Computed values

Task: estimate the DFT-PBEsol result for a (110) slab of Cu₆Ag (Immm) (4.2 Å slab).
Answer: workfunction 4.80 eV

Q: What does hybrid DFT (HSE06) give for a neutral tungsten antisite on the tantalum site (site 1 of 2) in a sheet of Mo₂WTa₂S₁₀ (simulation box of 30 atoms)?
A: The workfunction is 6.10 eV.

Q: What does r2SCAN+SOC give for the (100) surface of Mg2LaPt2 (I4/mmm) (6.1 Å film)?
A: The workfunction is 3.53 eV.

Q: What does HSE03 give for a (110) slab of Ga₄ZnMn₅ (P4/mmm) (7.6 Å slab)?
A: The workfunction is 4.17 eV.

Q: What does DFT-PBEsol give for a thin (110)-oriented layer of InPd₂Zr (≈7 Å thick, In → Ga substitution at the outermost In sites)?
A: The workfunction is 4.25 eV.

Q: What does r2SCAN+rVV10 give for a two-dimensional crystal of 1T-PdSe₂ (P-3m1) (thickness of 2 layers)?
A: The workfunction is 5.18 eV.
Measurements on PdSe2 (puckered pentagonal layered, Pbca) find a work function of 4.88 eV (film, 20 layers, Kelvin probe force microscopy).

Q: What does DFT (LDA) give for a (110) slab of RhNb₈ (I4/mmm) (6.8 Å slab)?
A: The workfunction is 4.43 eV.

Q: What does DFT (r2SCAN) give for a (10-10) slab of InAuY (P-62m) (6.6 Å slab)?
A: The workfunction is 3.46 eV.

Task: estimate the DFT (r2SCAN) result for a (001) slab of RuV₂ (Cmcm) (8.4 Å slab).
Answer: workfunction 4.77 eV

Task: estimate the DFT (r2SCAN) result for the (0001) surface of TaRh3 (P63/mmc) (8.8 Å film).
Answer: workfunction 4.93 eV

Q: What does DFT-PBEsol give for a (100) slab of SnRhSr (P4/nmm) (6.7 Å slab)?
A: The workfunction is 2.91 eV.

Q: What does DFT (r2SCAN) give for the (110) surface of MnPd2In (Fm-3m) (4.5 Å film)?
A: The workfunction is 4.40 eV.

Task: estimate the MGGAC result for the (11-20) surface of BaPdNiGa (R3m) (4.3 Å film).
Answer: workfunction 3.39 eV

Task: estimate the hybrid DFT (HSE06) result for a (110) slab of CuIrMg₄ (P4/mmm) (9.1 Å slab).
Answer: workfunction 4.02 eV

Task: estimate the DFT-PBEsol result for a (010) slab of Co₅Fe (Cmmm) (5.3 Å slab).
Answer: workfunction 4.76 eV

Task: estimate the DFT (r2SCAN) result for a (11-20) slab of ScO (R-3m) (4.9 Å slab).
Answer: workfunction 2.88 eV

Task: estimate the r2SCAN+SOC result for a (100) slab of CuNb₂Si₂ (Immm) (12.8 Å slab).
Answer: workfunction 4.33 eV

Task: estimate the DFT (r2SCAN) result for the (010) surface of V2Ti2O7 (C2/m) (8.6 Å film).
Answer: workfunction 4.75 eV

Q: What does DFT (r2SCAN) give for the (110) surface of CaYCu2Ga4 (Amm2) (7.1 Å film)?
A: The workfunction is 3.14 eV.

Task: estimate the BLYP result for a (100) slab of SnAu₃In (Pmmn) (7.4 Å slab).
Answer: workfunction 3.88 eV

Q: What does r2SCAN+D3(BJ) give for a (10-10) slab of Zr₈NO₂ (P-3m1) (5.8 Å slab)?
A: The workfunction is 3.13 eV.

Task: estimate the DFT (r2SCAN) result for the (11-20) surface of Bi2SbTe (R-3m) (11.5 Å film) (remark: doubtful).
Answer: workfunction 4.29 eV

Q: What does mBEEF give for a (110) film of HfPt2Au (about 12 Å thick, with Ag for the outermost Au)?
A: The workfunction is 4.71 eV.

Task: estimate the DFT (LDA) result for a (010) slab of TiRb₂F₅ (Immm) (15.8 Å slab).
Answer: workfunction 2.34 eV